First-principles data

the study of adsorption in HSE06 (starting from r2SCAN+rVV10's structures) gives the (11-20) ZnAlSbTe surface [R3m] an Ead of H using HSE06 of 0.43 eV.
r2SCAN meta-GGA gives KCu2Se2 [I4/mmm] a ΔHf of -0.6 eV/atom.
the study of doping limits (r2SCAN, against HSE06's band edges) predicts that CuGa2AsS2 [I-4m2] has an n-type doping limit (E_CBM − EF) of -0.15 eV, a Fermi-level limit for hole doping, measured upward from the top of the valence band of 0.07 eV and a doping limit (lesser of n-type and p-type) of -0.15 eV.
DFT (PBEsol) predicts that Ba7AlTa16O48 [P1] (remark: the magnetic order is undecided) has a net spin moment of 0.0 μ_B/atom.
HSE06+D3 predicts that Ga2GeTe [I-42d] has a theoretical minimum direct band gap of 1.27 eV, a theoretical SOC-corrected band gap of 1.09 eV, a ρ of 5.51 g/cm^3 and an energy relative to the most stable decomposition products of -8 meV/atom.
r2SCAN meta-GGA predicts that the (112) surface of LaMg6Zn2 [P4/mmm] (remark: on (112), next to La, Mg and Zn) has a r2SCAN dissociative adsorption energy of H2 (adjacent fragments) of -0.86 eV.
r2SCAN meta-GGA predicts that Li8Pb3 [R-3m] has a bulk modulus B of 27 GPa.
G0W0 from r2SCAN (with r2SCAN's spin-orbit coupling added) gives MgCd2Se3 [Imm2] a theoretical minimum direct band gap (G0W0+SOC) of 2.49 eV and a theoretical energy of the minimum direct gap above Eg in G₀W₀ with SO coupling of 0.00 eV.
HSE06 hybrid DFT gives α-Cu3V2O8 [P-1] a theoretical band gap Eg of 3.3 eV. In experiments on it, the band gap is 2.18 eV (powder, diffuse reflectance).
the study of adsorption in HSE06+D4 (starting from r2SCAN's structures) gives the (10-10) Ir2B3 surface [P6_3/mmc] an energy change on hydrogen adsorption using the HSE06 hybrid functional with Grimme's D4 dispersion of -0.19 eV.
r2SCAN meta-GGA gives KLiSe [P4/nmm] a lowest antisite pair formation energy of 1.98 eV.
r2SCAN+rVV10 predicts that Rb3Mg2Cl7 [I4/mmm] has a theoretical band gap Eg of 5.5 eV.
DFT (PBEsol) predicts that the (10-12) surface of Ta4Ni3 [P6/mmm] (no spin) has a surface formation energy of 2.7 J/m².
r2SCAN meta-GGA predicts that the (021) surface of La8Sc7GaO24 [P-1] has a surface formation energy of 1.2 J/m².
r2SCAN+rVV10, against HSE06's band edges gives H at an interstitial site in As4S5 [P2_1/m] an ionization energy of the deepest defect level, measured from the nearer band edge of 1.25 eV, a donor ionization energy of 1.27 eV, an EA − EV of 1.73 eV and a formation energy of H_i⁺ at the VBM of 0.07 eV.
r2SCAN meta-GGA predicts that KNb6S8 [P-3] has a shear modulus μ of 63 GPa and a modulus of elasticity of 157 GPa.
r2SCAN+rVV10 predicts that K2Ba(UO2)2(As2O7)(SeO4)2 [C2/c] (nonmagnetic calculation) has a ΔHf of -2.0 eV/atom.
r2SCAN meta-GGA predicts that the (20-21) HfSbH surface [P-6m2] has a surface formation energy of 1.2 J/m².
r2SCAN meta-GGA predicts that a neutral missing N atom in ZnTi3N2 [P6_3/mmc] has a change in net magnetic moment per vacancy of 0.00 μB.
r2SCAN+rVV10 gives the (11-20) LuPt2Cu3 surface [P6/mmm] a surface formation energy of 2.0 J/m².
r2SCAN+rVV10 predicts that Ag2CdGeTe2Se2 [C2] has an atomic volume of 29 Å^3/atom.
r2SCAN meta-GGA gives PbSb2O6-type CaSb2O6 [P-31m] a net spin moment of 0.0 μ_B/atom.
the study of a defect in DD-RSH-CAM (with r2SCAN's lattice and size correction) predicts that C at an interstitial site in ordered ZnSe0.75S0.25 [P-43m] has a donor ionisation energy EC − ED calculated with DD-RSH-CAM of 1.79 eV, an acceptor charge transition level (CTL) of the defect above EV in DD-RSH-CAM of 2.70 eV and a min(ET − EV, EC − ET) for the deepest defect level in DD-RSH-CAM of 1.45 eV.
rev-vdW-DF2 predicts that MoS7F48 [Im-3m] has a net spin moment of 0.0 μ_B/atom.
r2SCAN meta-GGA predicts that Ba5SrO6 [C2/m] has a bulk modulus B of 78 GPa.
r2SCAN+rVV10 predicts that the (1 0 -2) Na2PdBr6 surface [P2_1/c] has a surface formation energy of 0.2 J/m².
r2SCAN meta-GGA gives L21 Pd2MnAl a ΔHf of -0.7 eV/atom.
r2SCAN+rVV10 predicts that NOClF4 [I4cm] has a ΔHf of -0.7 eV/atom.
a Pourbaix diagram (r2SCAN+rVV10, with tabulated energies of ions and oxides) predicts that Na3BiO4 [P2/c] (pH: 7) has a thermodynamic driving force for aqueous decomposition at pH 7 and a potential of 1.23 V of 0.38 eV/atom, a fraction of atoms, not counting oxygen and hydrogen, that pass into solution or the gas phase at pH 7 and a potential of 1.23 V of 75 % and a volume ratio of oxygen-containing solid products to the parent phase at pH 7 and 1.23 V of 0.4.
r2SCAN meta-GGA gives CeIrCd2 [Cmcm] a ΔHf of -0.5 eV/atom.
r2SCAN meta-GGA predicts that CuSiO3 [Pmma] has a shear modulus μ of 28 GPa and a modulus of elasticity of 69 GPa.
r2SCAN+rVV10 predicts that H at an interstitial site in Ti5CuBi3 [P6_3/mcm] has a binding energy of a single interstitial H atom of 0.17 eV, an effective volume of one added hydrogen atom of 3.4 Å³ and a Δμ_tot of the cell upon incorporation of a single H atom of 0.00 μB.